Simulation summary

CsCl-type ZrOs, $\mathrm{Co_{Os}}$, 25% Co doping; PBEsol; electronic DOS in a window of about ±0.4 eV centered on the Fermi energy: 0.447 states/eV per atom; spin polarisation near the Fermi level: 16.61 %; net μ$_{spin}$ per cell: 0.941 μB; largest atomic spin magnetic moment: 1.045 μB
δ-GaSe (P63mc); HSE06+D3(BJ); calculated bandgap energy: 1.67 eV; vs lab value: GaSe (P63mc): band gap = 3.5 eV (film, 1 layer, 77 K, scanning tunnelling spectroscopy)
orthorhombic PtPdGe$_2$ (Pmn2$_1$), (100)-oriented surface, 5.5 Å thin film; r²SCAN; electronic DOS in a window of about ±0.2 eV centered on the Fermi energy: 0.488 states/eV per atom
ZrTiSeTe3 (Pm), Sb substituting for Te (site 3 of 6), 16.7% Sb; PBE+D3(BJ); electronic DOS in a window of about ±0.4 eV centered on the Fermi energy: 0.461 states/eV per atom